Computed values

## monoclinic Cu2SiS3 in Cc
HSE06 hybrid DFT results
calculated Eg^dir: 2.599 eV
measured: band gap 2.56 eV (powder)

## Hf2MgC in Cmcm
DFT (PBEsol) results
average DOS within approximately ±0.2 eV of the Fermi level: 0.516 states/eV per atom

## BaGe₂Ru₂ in Fddd, P = 6 GPa
DFT (PBEsol) results
average DOS within approximately ±0.2 eV of the Fermi level: 0.262 states/eV per atom

## Cr3Mo3Si2 in R-3
r2SCAN meta-GGA results
volume: 13.0 Å^3/atom

## As₂GaIn₃P₂ in C2
revTPSS results
remark: doubtful: the result may owe much to the strain of another method's geometry
calculated bandgap energy: 0.18 eV

## CCl₆Sr₆Te in P4/mmm
DFT (PBEsol) results
B0: 35 GPa

## CrTa₅ in P-3m1
MACE-MPA-0 (machine-learned potential) results
formation energy: 0.06 eV atom⁻¹

## AlGaMn₂ in P4/mmm
HISS results
average DOS within approximately ±0.2 eV of the Fermi level: 0.288 states/eV per atom
spin polarization near EF: -9.09 %
highest spin moment of any atom: 4.345 Bohr magnetons

## Ag₂CuSn₂ in I4/mmm
LAK results
remark: doubtful: it includes the strain energy of another functional's geometry
formation energy: 0.27 eV atom⁻¹

## CoGe₂V in P4/nmm
HSEsol results
volume: 12.9 Å^3/atom

## GeSi5 in P2/c, +3% biaxial strain in the (001) plane
TPSSh results
calculated bandgap energy: 0.60 eV

## Li2Sn2Se3 in C2/m
r2SCAN meta-GGA results
volume: 24.8 Å^3/atom